First-principles data

According to PET-OMat-S (machine-learned potential), HfTiAg4Al2 (P-6m2) has a compression modulus of 109 GPa.
According to LC-ωPBE+SOC, TlAsSe2 (R3m) has a V/N of 25.9 Å³ per atom. Measurements on TlAsSe2 (P21/c) find a volume of 27.29 Å³/atom (293 K, diffraction).
According to DFT-r2SCAN, La2CoNi5Cu4 (Cmmm) has a ΔHf of -0.18 eV atom⁻¹.
At the DFT-PBEsol level, AlB4N5 (Imm2) (P = 3 GPa) (remark: without LO-TO splitting) shows a highest Γ-point phonon frequency of 1150 cm-1.
At the DFT-PBEsol level, Ba3SSe2 (Immm) shows a lowest zone-centre optic mode frequency (negative when imaginary) of 69.06 cm-1, an average high-frequency dielectric constant of 5.337, a lattice thermal conductivity at room temperature, averaged over x, y and z of 4.492 W/m-K, an average lattice thermal conductivity of the isotopically pure crystal at room temperature of 4.535 W/m-K and a directionally averaged long-wavelength refractive index of 2.310.
According to LDA (VWN), Co4Al3Si (Im-3m) has a density of states N(E) averaged over approximately EF ± 0.4 eV of 0.592 states/eV per atom, a spin polarisation of the electronic states near the Fermi level of 13.95 % and a largest local magnetic moment (spin contribution) of 0.274 Bohr magnetons.
According to MACE-MPA-0+D3(BJ) (machine-learned potential), Ba2CN2BrI (Cm) has a V/N of 28.3 Å³ per atom.
According to SOGGA, ordered Ga0.5Al0.5P (R-3m) has a lowest zone-centre optic mode frequency (negative when imaginary) of 54.94 cm-1.
According to SevenNet-0 (machine-learned potential), TaZnAl2 (I-4m2) has a VRH shear modulus G of 30.03 GPa, a VRH-averaged elastic modulus E of 83.91 GPa, a single-crystal elastic constant C11 of 182.1 GPa, a single-crystal elastic constant C12 of 169.4 GPa, a single-crystal elastic constant C13 of 82.06 GPa and a single-crystal elastic constant C33 of 201.4 GPa.
According to r²SCAN+rVV10, InTe (indium monotelluride) (R-3m) has a V/N of 36.1 Å³ per atom. Measurements on InTe (Fm-3m) find a volume of 29.22 Å³/atom (diffraction).
At the DFT-r2SCAN level, AcAg2BS4 (I222) (uniaxially strained by -2.4% along [100]) shows a distance from silver to the furthest atom in its first coordination sphere of 2.566 Å and a mean strain normal to the load axis of 0.906 %.
According to DFT (LDA), anti-K2NiF4-type Ca4Bi2O has a theoretical lowest direct bandgap of 1.013 eV.
According to DFT-PBEsol, CaMgAgAuCd (C2221) has a lowest zone-centre optic mode frequency (negative when imaginary) of 25.77 cm-1.
According to DFT-HSE06, Sc3As2Bi (P-3m1) has a density of states N(E) averaged over approximately EF ± 0.2 eV of 0.195 states/eV per atom.
According to DFT-PBEsol, NbVInC (P-3m1) has a single-crystal elastic constant C33 of 275.0 GPa, a single-crystal elastic constant C44 of 109.5 GPa, a ν (Hill average) of 0.240, a vL (polycrystal) of 6.116 km s⁻¹, an isotropic aggregate VS of 3.578 km s⁻¹ and a θD from elastic constants of 486.3 K.
At the DFT-r2SCAN level, ordered Zr0.5Ti0.5O2 (I41md) shows a ρ of 4.838 g/cm³, an average nearest-neighbor distance ⟨dNN⟩ of 1.969 Å, a cell length a of 6.696 Å, a lattice parameter c of 6.219 Å and a mean Zr-site bond distance (CN = 6) of 2.090 Å. Experimentally, Zr0.5Ti0.5O2 (orthorhombic, Pbcn) has a density of 5.15 g/cm³ (theoretical density from unit cell).
According to DFT-PBEsol, Hg2ZnSeTe2 (Imm2) has a ΔHf of -0.26 eV atom⁻¹.
At the DFT-r2SCAN level, Al3B2P4Sb (R3m) shows a ρ of 3.161 g/cm³, an average nearest-neighbor distance ⟨dNN⟩ of 2.184 Å, a cell length a of 3.680 Å and an average distance from the P site to its first coordination shell of 2.215 Å.
According to PBEsol+DMFT, Zr4PdAg (Cmmm) has a largest local d moment surviving at long times in the paramagnet of 0.013 Bohr magnetons, a largest instantaneous d-electron local moment of 0.748 Bohr magnetons and a m*/m_band of 1.003.
At the r²SCAN+SOC level, Fe2AlB2 MAB phase shows a theoretical band gap of 0.00 eV. When it is measured, the band gap is 0 eV (metallic, no gap).
At the DFT-r2SCAN level, Ba3MgTe4 (Pm-3m) shows a V/N of 40.7 Å³ per atom.
According to DFT-r2SCAN, Cd2Sn2As2BiSb (C2) (+2.4% [100] uniaxial strain, lateral dimensions fixed) has a lowest zone-centre optic mode frequency (negative when imaginary) of 35.98 cm-1.
At the SOGGA level, Ge2MnSe4 (R-3m) (P = 2 GPa) shows a density of states N(E) averaged over approximately EF ± 0.2 eV of 0.447 states/eV per atom, a spin polarisation of the electronic states near the Fermi level of 36.13 % and a largest local magnetic moment (spin contribution) of 3.433 Bohr magnetons.
According to HSEsol, ordered In0.75Ga0.25P0.5Sb0.5 (Cm) has a theoretical band gap of 0.24 eV.
According to HISS, Ba2CaLaSb2 (P-4m2) has a lowest zone-centre optic mode frequency (negative when imaginary) of -86.05 cm-1.
According to SevenNet-l3i5 (machine-learned potential), MgGa2S3Se (P1) has a compression modulus of 36 GPa.
According to DFT-r2SCAN, CaHgZnS3 (P3m1) has a ΔHf of -1.02 eV atom⁻¹.
At the DFT-r2SCAN level, SnSTe (C2/m) shows a density of states N(E) averaged over approximately EF ± 0.2 eV of 0.159 states/eV per atom.
At the DFT-HSE06 level, Cs3NbO4 (Imm2) shows a theoretical lowest direct bandgap of 4.974 eV.
At the TM level, ordered Cd0.8Hg0.2Se0.2Te0.8 (I-4) (+2.4% [110] uniaxial strain, lateral dimensions fixed) shows a theoretical band gap of 0.47 eV.
According to DFT-PBEsol, AgIn2AsSe2 (I-4m2) has a V/N of 27.6 Å³ per atom.
At the PET-OMAD-S (machine-learned potential) level, Ti2Sn3C5 (R3m) (remark: without LO-TO splitting) shows a highest Γ-point phonon frequency of 707 cm-1.